Simulation summary

Q: What does optB88-vdW give for thortveitite-type Sc₂Si₂O₇?
A: The theoretical smallest direct gap is 4.551 eV.

Task: estimate the HSE06 result for Ag2ZnSiS4 (Pc) (-1% uniaxial strain along [001]).
Answer: theoretical smallest direct gap 3.057 eV, energy difference ΔE with respect to the unstrained lattice 0.381 meV/atom and uniaxial stress σ (positive in tension) -0.566 GPa
Experiment gives unstrained Ag2ZnSiS4 (monoclinic, Pc) a band gap of 3.28 eV (direct).

Task: estimate the DD-RSH-CAM result for tetragonal InGa₂AlSb₄ (I-4).
Answer: theoretical smallest direct gap 0.849 eV

Q: What does HSE06 give for Ge2SiN4 (Fd-3m)?
A: The theoretical smallest direct gap is 3.048 eV.

Task: estimate the HLE16 result for hexagonal FrLuS₂ (P6₃/mmc).
Answer: theoretical smallest direct gap 3.911 eV

Task: estimate the CAM-B3LYP+SOC result for rhombohedral ScAlO₃ (R3c).
Answer: theoretical smallest direct gap 10.10 eV

Q: What does HSE06+D3(BJ) give for rhombohedral Hf₂ZrSe₆ (R-3)?
A: The theoretical smallest direct gap is 1.671 eV.

Task: estimate the AM05 result for orthorhombic Ca₂HfOS₃ (Immm).
Answer: theoretical smallest direct gap 1.376 eV

Task: estimate the optB88-vdW result for Zn2BN2Cl (C2/c).
Answer: theoretical smallest direct gap 3.378 eV

Q: What does N12-SX give for trigonal CsCdGaCl₆ (P312) (lattice parameters set to CsPbGaCl₆ values)?
A: The theoretical smallest direct gap is 4.502 eV.

Q: What does GW (G0W0@r2SCAN) give for HfO2 (Pca21) (-1.5% uniaxial strain along [001])?
A: The theoretical smallest direct gap is 6.524 eV.
Experimentally, unstrained HfO2 (monoclinic, P21/c) has a smallest direct gap of 5.61 eV (powder, 300 K, diffuse reflectance).

Task: estimate the HSE06 result for rhombohedral LaAlO₃ (+2% strain along [11-20], no Poisson relaxation).
Answer: theoretical smallest direct gap 5.106 eV
Experiment gives unstrained LaAlO3 (perovskite, R-3c) a band gap of 5.6 eV.